Calculations on beta-trigermanium tetranitride with PET-MAD-S 1.6 (machine-learned potential) yield a mean atomic volume of 12.3 A^3/atom.
Calculations on MoAg8 [I4/mmm] with PBEsol yield a c13 of 106.7 GPa, a c33 of 122.3 GPa, a c44 of 54.45 GPa, a largest local magnetic moment (spin contribution) of 2.266 μ_B, a polycrystalline Poisson's ratio ν (Hill average) of 0.379 and a polycrystalline longitudinal sound velocity of 3.832 km s⁻¹.
Calculations on Cd₆Se₃STe₂ [C2] with HSE06 yield a calculated density of 5.463 g cm⁻³, a ⟨dNN⟩ of 2.657 Å, a lattice constant a of 6.251 Å, a b lattice parameter of 18.65 Å, a unit-cell parameter c of 6.251 Å and an angle between the a and c axes of the conventional cell of 90.02 °.
Calculations on Fr₃Cs₂HBr₄ [C2/m] with PBEsol yield a Debye temperature from elastic wave velocities of 102.4 K.
Calculations on scandium orthoniobate [C2/c] (constrained to the LuNbO₄ lattice) with RS-DDH yield a calculated minimum direct band gap of 5.302 eV. In the lab, unstrained ScNbO4 (monoclinic wolframite-type, P2/c) shows a band gap of 4.8 eV (powder, UV-vis diffuse reflectance).
Calculations on Hf₂FeCoAl₈ [I4/mmm] with PET-OMat-S (machine-learned potential) yield a bulk modulus B0 of 115 GPa.
With PBEsol, we obtain for P2O2Se [I4/mmm] a mean atomic volume of 12.2 A^3/atom.
Calculations on WMnMoAl [F-43m] with r2SCAN yield a mean atomic volume of 14.9 A^3/atom.
With PET-OMAD-S (machine-learned potential), we obtain for HfZrCSe [P-6m2] a c44 of 131.4 GPa, a polycrystalline Poisson's ratio ν (Hill average) of 0.222, a polycrystalline longitudinal sound velocity of 5.584 km s⁻¹, a speed of sound (shear waves, polycrystal) of 3.337 km s⁻¹ and a Debye temperature from elastic wave velocities of 439.0 K.
Calculations on ZnHfN₂ [P3m1] with HSE06 yield a lowest zone-centre optic mode frequency (negative when imaginary) of 92.72 1/cm.
Calculations on MgCd₂Se₃ [P3m1] with r2SCAN+D3(BJ)-ATM yield a lowest zone-centre optic mode frequency (negative when imaginary) of 22.57 1/cm, an average electronic part of the relative permittivity of 5.610 and a mean long-wavelength refractive index of 2.369.
With SCAN+rVV10, we obtain for Al3InSb4 [P-43m] a calculated bandgap energy of 1.01 eV.
With PBEsol, we obtain for Al3PN2 [P3m1] an E_f of -0.87 eV atom⁻¹.
Calculations on TaWS₃Te [P3m1] (ε = +3% along [1-100], all other strain components zero) with TASK yield a DOS within ~0.2 eV of EF of 0.405 states/eV per atom.
With HSE06, we obtain for WCu₅ [R32] (constrained to the WPt₅ lattice) (remark: doubtful: the cells may be in different spin or electronic states, so their differences needn't come from the stated change) a DOS within ~0.2 eV of EF of 0.365 states/eV per atom.
Calculations on Sc4PdNi2Cu [R-3m] (-0.5% biaxial strain in the (10-10) plane) with HSE06 yield a DOS within ~0.2 eV of EF of 0.472 states/eV per atom, a total energy per atom referenced to zero strain of 0.449 meV per atom and a direction-averaged in-plane stress σip (positive for tension) of -0.848 GPa.